First-principles data

According to hybrid DFT (HSE06), P₃STe₂Y₆ (C2/m) has an average DOS within approximately ±0.4 eV of the Fermi level of 0.292 states/eV per atom and a ΔH_mix relative to Y₂PTe (R-3m) and Y₂PS (R-3m) of 31.98 meV atom⁻¹.

According to vdW-DF-cx, HgSc₈ZnZr₂ (I4/mmm) has an average DOS within approximately ±0.4 eV of the Fermi level of 1.414 states/eV per atom.

According to TM, AlIn₃La₃Mg₂Y₃ (Imm2) has an average DOS within approximately ±0.4 eV of the Fermi level of 0.667 states/eV per atom.

At the DFT (PBEsol) level, Au2SbTe (Cm) shows an average DOS within approximately ±0.4 eV of the Fermi level of 0.438 states/eV per atom.

According to hybrid DFT (HSE06), ScNbSi (P4/nmm) has an average DOS within approximately ±0.4 eV of the Fermi level of 0.629 states/eV per atom.

At the MVS level, MnGa4 (Im-3m) shows an average DOS within approximately ±0.4 eV of the Fermi level of 0.243 states/eV per atom and a max. atomic spin moment m_s of 2.317 μ_B. Measurements on it find an ordered moment of 0.8 μB (cubic PtHg4 type, for Mn, 1.5 K, neutron powder diffraction).

According to DFT-LDA, cadmium(II) selenide (P3₁21) has an average DOS within approximately ±0.4 eV of the Fermi level of 0.068 states/eV per atom.

At the r2SCAN+SOC level, Ca₂HfIr₄Zr₃ (C222) shows an average DOS within approximately ±0.4 eV of the Fermi level of 0.601 states/eV per atom and a ΔH_mix relative to CaHf₂Ir₂ (I4/mmm) and CaZr₂Ir₂ (I4/mmm) of 0.880 meV atom⁻¹.

According to DFT (PBEsol), La2PtSi3 (C2) has an average DOS within approximately ±0.4 eV of the Fermi level of 0.503 states/eV per atom and a maximum zone-centre phonon frequency ω_max of the modelled cell of 399.7 cm-1.

According to hybrid DFT (HSE06), bcc vanadium metal has an average DOS within approximately ±0.4 eV of the Fermi level of 1.308 states/eV per atom.

According to DFT (PBEsol), LaScPt2Zn (F222) has an average DOS within approximately ±0.4 eV of the Fermi level of 0.685 states/eV per atom.

According to rev-vdW-DF2, AuPd₂ (Fm-3m) has an average DOS within approximately ±0.4 eV of the Fermi level of 1.803 states/eV per atom.

At the hybrid DFT (HSE06) level, AlB₇Zr₄ (P-6m2) shows an average DOS within approximately ±0.4 eV of the Fermi level of 0.098 states/eV per atom and a maximum zone-centre phonon frequency ω_max of the modelled cell of 805.9 cm-1.

At the DFT (PBEsol) level, HfRh₉V₂ (P-3m1) (+0.8% equibiaxial strain in (0001)) shows an average DOS within approximately ±0.4 eV of the Fermi level of 0.738 states/eV per atom, an E(ε) − E(0) of 3.246 meV atom⁻¹ and an average in-plane stress (σ_xx + σ_yy)/2 (tensile > 0) of 4.603 GPa.

According to hybrid DFT (HSE06), SnGe7C4 (P3m1) has an average DOS within approximately ±0.4 eV of the Fermi level of 0.113 states/eV per atom.

According to SOGGA, Au₆In₃Nb₂Ta (Cmmm) has an average DOS within approximately ±0.4 eV of the Fermi level of 0.432 states/eV per atom.

At the TM level, B19 titanium nickelide shows an average DOS within approximately ±0.4 eV of the Fermi level of 1.082 states/eV per atom.

According to r2SCAN+D3(BJ), Ge₄S₇Te (Pm) has an average DOS within approximately ±0.4 eV of the Fermi level of 0.157 states/eV per atom.

At the DFT (r2SCAN) level, AgAu (Pmma) shows an average DOS within approximately ±0.4 eV of the Fermi level of 0.259 states/eV per atom, a maximum zone-centre phonon frequency ω_max of the modelled cell of 163.5 cm-1 and a mixing enthalpy (reference states: Au and Ag, both in space group P63/mmc) of -77.24 meV atom⁻¹.

At the MS0 level, CuAgIn (Cc) shows an average DOS within approximately ±0.4 eV of the Fermi level of 0.209 states/eV per atom.

At the LDA+SOC level, W3Mo3Al2C4 (P-3m1) shows an average DOS within approximately ±0.4 eV of the Fermi level of 0.683 states/eV per atom.

At the MS0 level, NaTlFe2S4 (Cm) (remark: not the ground state; doubtful) shows an average DOS within approximately ±0.4 eV of the Fermi level of 0.826 states/eV per atom.

According to hybrid DFT (HSE06), As₂PSc₆Se₃ (C2/m) (+2.4% [100] uniaxial strain) has an average DOS within approximately ±0.4 eV of the Fermi level of 0.326 states/eV per atom, an E(ε) − E(0) of 5.198 meV atom⁻¹ and a stress along the uniaxial loading direction (positive for tension) of 3.495 GPa.

At the DFT (r2SCAN) level, C₆VZr₅ (P-3m1) shows an average DOS within approximately ±0.4 eV of the Fermi level of 0.250 states/eV per atom.

According to hybrid DFT (HSE06), AgPtSb₂Yb₂ (P-4m2) (remark: doubtful) has an average DOS within approximately ±0.4 eV of the Fermi level of 0.669 states/eV per atom.

At the DFT-LDA level, B2 CuSc shows an average DOS within approximately ±0.4 eV of the Fermi level of 0.820 states/eV per atom.

At the DFT (PBEsol) level, Ni2CuAg5 (P2/m) shows an average DOS within approximately ±0.4 eV of the Fermi level of 0.687 states/eV per atom, a Hill-averaged shear modulus G_H of 47.25 GPa, a Hill Young's modulus E_H of 127.7 GPa, a maximum zone-centre phonon frequency ω_max of the modelled cell of 248.8 cm-1, a max. atomic spin moment m_s of 0.244 μ_B and a ΔH_mix relative to NiCu₃ (R-3m) and NiAg₃ (R-3m) of 52.48 meV atom⁻¹.

At the WC level, fluorite-type PtSn2 (Fm-3m) (remark: doubtful) shows an average DOS within approximately ±0.4 eV of the Fermi level of 0.431 states/eV per atom.

At the DFT (PBEsol) level, BCuSe₂ (C2/m) shows an average DOS within approximately ±0.4 eV of the Fermi level of 0.230 states/eV per atom, a Hill-averaged shear modulus G_H of 19.64 GPa, a Hill Young's modulus E_H of 49.92 GPa, a Voigt-Reuss-Hill Poisson ratio ν_VRH of 0.271, a longitudinal wave velocity of the polycrystalline aggregate of 3.388 km/s and an aggregate shear-wave velocity V_S of 1.898 km/s.

According to HSE12, CdMg₂Nd (Fm-3m) (remark: doubtful: the run may have ended in a false, metastable or unconverged electronic or spin state) has an average DOS within approximately ±0.4 eV of the Fermi level of 0.958 states/eV per atom, a spin polarization near E_F of 61.48 % and a max. atomic spin moment m_s of 3.808 μ_B.

At the DFT (PBEsol) level, Ba₃Lu₂O₇ (I4/mmm) (under biaxial strain of +2% in the (110) plane, other dimensions fixed) shows an average DOS within approximately ±0.4 eV of the Fermi level of 0.964 states/eV per atom, an E(ε) − E(0) of 9.620 meV atom⁻¹ and an average in-plane stress (σ_xx + σ_yy)/2 (tensile > 0) of 4.282 GPa.

According to PBEsol+SOC, rock salt titanium(III) nitride has an average DOS within approximately ±0.4 eV of the Fermi level of 0.405 states/eV per atom.